orthorhombic B3AlP3As in Amm2, pressure: 1.5 GPa by DFT-r2SCAN -> a 3.377 Å, cell length b 6.902 Å, c-axis length 9.776 Å, crystal density 3.312 g/cm3, avg. NN distance r_NN 2.062 Å, smallest first-neighbour distance of arsenic 2.034 Å
TiTa5C3 in R3 by DFT-r2SCAN -> a 5.366 Å, c-axis length 14.81 Å, crystal density 13.34 g/cm3, avg. NN distance r_NN 2.173 Å
orthorhombic tridymite (silicon dioxide) in C2221, uniaxial strain ∥ [100]: +1.6% by DFT-HSE06 -> a 5.110 Å, cell length b 8.846 Å, c-axis length 8.419 Å, crystal density 2.097 g/cm3, avg. NN distance r_NN 1.605 Å, smallest first-neighbour distance of silicon 1.602 Å; vs observed: SiO2 (C2221): a = 5.034, b = 8.755, c = 8.212 Å (diffraction, on the paper's own axes); unstrained SiO2 (α-tridymite, C2221): density 2.26 g/cm³ (natural mineral)
orthorhombic MoHf2 in Cmcm, uniaxial strain ∥ [010]: +2% by DFT-r2SCAN -> a 3.360 Å, cell length b 14.51 Å, c-axis length 4.896 Å, crystal density 12.61 g/cm3, avg. NN distance r_NN 2.743 Å, smallest first-neighbour distance of molybdenum 2.720 Å
tetragonal Rh2RuTi3 in P4/mmm by DFT-r2SCAN -> a 3.111 Å, c-axis length 9.063 Å, crystal density 8.529 g/cm3, avg. NN distance r_NN 2.658 Å
β-ZrSi in Cmcm by DFT-r2SCAN -> a 3.773 Å, cell length b 9.945 Å, c-axis length 3.757 Å, crystal density 5.622 g/cm3, avg. NN distance r_NN 2.591 Å, shortest Zr–X distance (X any atom) 2.744 Å; vs observed: a = 3.752, b = 9.9, c = 3.749 Å (powder, Debye-Scherrer X-ray diffraction, on the paper's own axes); ZrSi (FeB type, Pnma): density 5.66 g/cm³
cubic RhIrTiMg in F-43m by DFT-r2SCAN -> a 6.149 Å, crystal density 10.49 g/cm3, avg. NN distance r_NN 2.662 Å
K2RbYI6 in R3 by DFT-PBEsol -> a 8.610 Å, c-axis length 22.22 Å, crystal density 3.540 g/cm3, avg. NN distance r_NN 3.156 Å
GeSi2 in P3m1 by DFT-r2SCAN -> a 3.900 Å, c-axis length 19.07 Å, crystal density 3.405 g/cm3, avg. NN distance r_NN 2.375 Å
r-boron nitride in R3m, (0001) biaxial strain, ε = +2% by r2SCAN+rVV10 -> a 2.552 Å, c-axis length 9.688 Å, crystal density 2.262 g/cm3, avg. NN distance r_NN 1.473 Å, smallest first-neighbour distance of boron 1.473 Å, distance from boron to the furthest atom in its first coordination sphere 1.473 Å; vs observed: unstrained BN (rhombohedral, R3m): a = 2.504, c = 10.01 Å (hexagonal axes), density 2.25 g/cm³
MgCdGe2As4 in I-4 by DFT-HSE06 -> a 5.974 Å, c-axis length 11.21 Å, crystal density 4.830 g/cm3, avg. NN distance r_NN 2.490 Å, smallest first-neighbour distance of arsenic 2.441 Å, distance from arsenic to the furthest atom in its first coordination sphere 2.656 Å
monoclinic ordered Mg0.5Cd0.25Hg0.25Se in Pm by DFT-r2SCAN -> a 7.337 Å, cell length b 4.436 Å, c-axis length 7.375 Å, crystal density 4.873 g/cm3, avg. NN distance r_NN 2.594 Å, lattice parameter β (conventional cell) 105.9 degrees
tetragonal Al2NiRh in P4/mmm by DFT-PBEsol -> a 2.931 Å, c-axis length 5.807 Å, crystal density 7.175 g/cm3, avg. NN distance r_NN 2.513 Å, shortest Rh–X distance (X any atom) 2.567 Å
orthorhombic TaCu3S2Te2 in Cmm2, uniaxial strain ∥ [010]: -1.5% by DFT-r2SCAN -> a 7.999 Å, cell length b 8.174 Å, c-axis length 5.705 Å, crystal density 6.152 g/cm3, avg. NN distance r_NN 2.395 Å, smallest first-neighbour distance of sulfur 2.305 Å
TiAl3-type Pd3In in I4/mmm, +2.25% uniaxial strain along [110] by DFT-r2SCAN -> a 4.172 Å, c-axis length 7.387 Å, crystal density 11.22 g/cm3, avg. NN distance r_NN 2.786 Å, smallest first-neighbour distance of indium 2.786 Å, distance from indium to the furthest atom in its first coordination sphere 2.981 Å; vs observed: unstrained Pd3In (I4/mmm): a = 4.1, c = 7.476 Å
wurtzite MgTe in P63mc, at 3 GPa by DFT-r2SCAN -> a 4.469 Å, c-axis length 7.284 Å, crystal density 4.005 g/cm3, avg. NN distance r_NN 2.733 Å, smallest first-neighbour distance of tellurium 2.733 Å, distance from tellurium to the furthest atom in its first coordination sphere 2.739 Å; vs observed: MgTe (hexagonal, P63mc) at ambient pressure: density 3.86 g/cm³; MgTe (wurtzite, P63mc) at ambient pressure: a = 4.52, c = 7.33 Å